Calculated properties

## Ca₅Al₂Sb₆ [Pbam, No. 55]
r2SCAN+rVV10 results
shear modulus: 28 GPa
Young's modulus: 69 GPa
measured: shear modulus = 24.8 GPa (polycrystal, 300 K, ultrasonic sound velocities)

## BaYSi₄N₇ [P6₃mc, No. 186]
r2SCAN+rVV10 results
net moment: 0.00 μB/atom